According to r²SCAN, substitutional N on the C site (site 1 of 5) in Hf₃Ta₃BC₅ (#1) (site fraction 1/15) has a density of states within about 0.4 eV of the Fermi level of 0.247 states/eV per atom.

According to PBEsol, CoTa₃S₆ (#182) has a density of states within about 0.4 eV of the Fermi level of 0.484 states/eV per atom.

According to PBEsol, C14 zirconium dialuminide (#194) has a density of states within about 0.4 eV of the Fermi level of 0.379 states/eV per atom.

According to optB88-vdW, Cu substituting for Mn in MnFe2NiB2 (Fmm2) (1 in 6) has a density of states within about 0.4 eV of the Fermi level of 0.745 states/eV per atom, a spin polarisation near the Fermi level of 1.91 %, a net spin moment of the cell of 30.11 μB and a largest spin moment on one atom of 2.084 μB.

At the PBEsol level, CaCo₂As₂ (#139) shows a density of states within about 0.4 eV of the Fermi level of 0.672 states/eV per atom and a largest spin moment on one atom of 0.646 μB. Experiment gives it an ordered moment of 0.37 μB (for Co, 10 K, saturation magnetisation).

According to SCAN, a neutral Ti-on-Al antisite (next to 8 Al and 4 Ti) in TiAl2 (I41/amd) (24-atom cell) has a density of states within about 0.4 eV of the Fermi level of 0.530 states/eV per atom.

At the PBEsol level, a neutral Pd-on-P antisite in BaPd₂PAs (#123) (calculated in a cell of 30 atoms) (remark: doubtful) shows a density of states within about 0.4 eV of the Fermi level of 0.485 states/eV per atom.

According to PBEsol, substitutional Al on the Cu site in cupric sulfide (#131) (site fraction 1/16) has a density of states within about 0.4 eV of the Fermi level of 0.388 states/eV per atom.

At the vdW-DF-cx level, Au₂CuSn₃ (#164) shows a density of states within about 0.4 eV of the Fermi level of 0.329 states/eV per atom.

According to GFN1-xTB (tight binding), a neutral Mo-on-Ti antisite in WTiMoS6 (P3m1) (36-atom cell) (remark: doubtful: the average over energy may be far from the value at the Fermi level itself, and can even change the other way) has a density of states within about 0.4 eV of the Fermi level of 0.343 states/eV per atom.

At the PBE level, a neutral P vacancy (next to 1 Al and 3 B) in InAlB2P4 (R3m) (32-atom cell) shows a density of states within about 0.4 eV of the Fermi level of 0.131 states/eV per atom.

At the GFN1-xTB (tight binding) level, Ta substituting for Nb in NbWS4 (P-6m2) (1 in 4) shows a density of states within about 0.4 eV of the Fermi level of 0.468 states/eV per atom.

According to LDA, RuCuAl₄ (#123) has a density of states within about 0.4 eV of the Fermi level of 0.384 states/eV per atom.

At the r²SCAN level, A15 Nb₃Ga (#223) shows a density of states within about 0.4 eV of the Fermi level of 1.210 states/eV per atom.

At the r²SCAN+SOC level, MgHf₂N₃I (#123) shows a density of states within about 0.4 eV of the Fermi level of 0.192 states/eV per atom.

According to PBE, NbRu₂Al (#123) has a density of states within about 0.4 eV of the Fermi level of 0.316 states/eV per atom.